crystal, space group, case, theory, volume per atom [Å^3/atom], measured
Rb2GaSb2, Pnma, -, r2SCAN+rVV10, 38, volume 38.61 Å³/atom (diffraction)
Ni16GaSi31H, R3m, no spin, DFT (r2SCAN), 13, -
Hf4Pb2C3, R-3m, -, DFT (r2SCAN), 17, -
MoO2, I4_1/amd, -, r2SCAN+U, 13, MoO2 (P21/c): volume 10.96 Å³/atom (diffraction)
Co2NiPt3, Cmmm, -, DFT (r2SCAN), 13, -
RhZr2Te6, P-3m1, -, DFT (r2SCAN), 30, -
CuScS2, P3m1, -, r2SCAN+rVV10, 18, volume 18.40 Å³/atom (diffraction)
CsPd2AlGe, I4/mmm, -, r2SCAN+rVV10, 22, -
Zr4TiN, C2/c, -, DFT (r2SCAN), 19, -
LiTa3C2S2, R-3m, -, DFT (r2SCAN), 13, -
CsTi3SnBi3, R-3m, -, r2SCAN+rVV10, 28, -
Co16BeAl15, Cmmm, -, DFT (r2SCAN), 11, -
La11Cr4HfN20, P4, -, DFT (r2SCAN), 15, -
La4Ir2O9, P321, -, hybrid DFT (HSE06), 14, -
Li3Ag2AuGa6O12, C2/m, -, DFT (r2SCAN), 10, -
Lu15Co16Ni17, F-43m, -, DFT (r2SCAN), 14, -